Computed values

MgCdZn4S6 (space group P3m1) by PET-OMAD-S (machine-learned potential) -> volume 20.6 Å³ per atom
NiAs-type vanadium(II) sulfide by GGA-PBEsol -> density ρ 5.349 g/cc, average distance from each atom to its closest neighbor 2.361 Å, lattice constant a 3.128 Å, c 6.081 Å, average distance from the S site to its 6 nearest neighbors 2.361 Å; vs experiment: density 4.89 g/cm³ (hexagonal, theoretical density), a = 3.33, c = 5.82 Å (NiAs type, 298 K)
CrAsSiO (space group Pmma) by HSE -> N(E) within ~0.2 eV of EF 0.220 states/eV per atom, spin polarization ratio near the Fermi energy 29.80 %, largest local magnetic moment (spin contribution) 3.333 Bohr magnetons
NaLi2YP2 (space group P-3m1) by r²SCANh -> volume 17.4 Å³ per atom
Nb2Sn (space group I4/mmm) by r²SCAN -> c13 109.3 GPa, c33 289.0 GPa, c44 89.39 GPa, VRH Poisson's ratio 0.279, aggregate compressional wave velocity VP 5.577 km/s, vt (polycrystal) 3.087 km/s
CaAuAs (space group P4/nmm) by r²SCAN -> N(E) within ~0.2 eV of EF 0.071 states/eV per atom
Zr2MnCd (space group P4/mmm), at 7.5 GPa by PBEsol+SOC -> N(E) within ~0.2 eV of EF 0.831 states/eV per atom
Ta2TiMoSi4 (space group Pmm2), +0.5% uniaxial strain along [010] by HISS -> calculated band gap Eg 0.00 eV
SrSnTeO6 (space group P312) by MACE-MPA-0 (machine-learned potential) (remark: without LO-TO splitting) -> maximum zone-center phonon frequency (no LO-TO splitting) 641 1/cm
Sc3CoPt2 (space group P4/mmm), ε_biax = -1.5% in the (001) plane by CHGNet 0.3.0 (machine-learned potential) (remark: doubtful: it relaxed to a cell whose proportions differ from the given one's by over 8%) -> ΔE vs. the undeformed cell 0.072 meV per atom, average in-plane stress (σxx + σyy)/2 (tensile > 0) -0.172 GPa
divanadium pentoxide (space group Pbam) by r²SCAN (remark: doubtful) -> orientationally averaged effective hole mass (harmonic average) 2.320 m0
Y4Pt4GaSn (space group P4/mbm) by r²SCAN -> N(E) within ~0.4 eV of EF 0.527 states/eV per atom, energy relative to the ordered P4/m structure -1.394 meV per atom
PtNi2Ge (space group I-4m2) by MACE-MPA-0 (machine-learned potential) -> incompressibility 192 GPa
L12 Fe3Ga (space group Pm-3m) by r²SCAN -> lattice constant a 3.641 Å, density ρ 8.162 g/cc, average distance from each atom to its closest neighbor 2.575 Å; vs experiment: a = 3.679 Å (diffraction)
Rb2TcF6 (space group P-3m1) by PET-MAD-S 1.6 (machine-learned potential) -> ΔHf -2.66 eV per atom
Au2Pt7 (space group P-31m) by LDA -> incompressibility 281 GPa
spinel Co3Se4 (space group Fd-3m) by PBEsol+SOC -> N(E) within ~0.4 eV of EF 0.730 states/eV per atom
CuGa3 (space group P42/mnm) by PET-OMat-S (machine-learned potential) -> volume 18.2 Å³ per atom
SrLi2Au2Al2 (space group R-3m) by r²SCAN -> volume 21.1 Å³ per atom
Li3CuF6 (space group R3) by HSE (remark: doubtful) -> effective mass of electrons 6.75 m0
Ga4Al2PSb5 (space group P3m1), +0.75% uniaxial strain along [1-100] by GGA-PBEsol -> ΔE vs. the undeformed cell 0.273 meV per atom, longitudinal stress in uniaxial tension (+) or compression (−) 0.562 GPa
CaCdAs (space group C2/m) by HISS -> volume 25.9 Å³ per atom
Y6ScAlN8 (space group P2/m) by PET-OMAD-S (machine-learned potential) -> ΔHf -1.74 eV per atom
Hg2GeSiAs4 (space group I-42m), on the lattice of Hg2SnSiAs4 by MVS -> N(E) within ~0.2 eV of EF 0.062 states/eV per atom
Co3Pd2Si5 (space group C2/m) by MACE-MPA-0 (machine-learned potential) -> softest optical mode frequency at q = 0 (negative if unstable) -101.6 1/cm
LaYFe2CSi2 (space group Cm), under uniaxial strain of -2.4% in the [010] direction by GGA-PBEsol -> N(E) within ~0.2 eV of EF 0.469 states/eV per atom, ΔE vs. the undeformed cell 5.388 meV per atom, longitudinal stress in uniaxial tension (+) or compression (−) -4.318 GPa
Ge2Pb3ZnO6 (space group P4mm) by r²SCAN+rVV10 -> calculated band gap Eg 1.34 eV
HfSiO4 (space group F-43m) by HSE -> calculated minimum direct energy gap 6.286 eV
Pt3GeS4 (space group Pmm2), with the lattice vectors of Ni3GeS4 by r²SCAN+rVV10 -> calculated band gap Eg 0.00 eV
Zr4N4BrClI2 (space group Aem2) by HSE06+D3 -> energy relative to the ordered Fmm2 structure -8.567 meV per atom
K2HfPoO6 (space group Fm-3m) by PET-MAD-S 1.6 (machine-learned potential) -> aggregate compressional wave velocity VP 6.640 km/s, vt (polycrystal) 3.927 km/s, ΘD (elastic) 538.7 K
CsCaBiBr6 (space group P-31c) by HSE -> ΔHf -1.62 eV per atom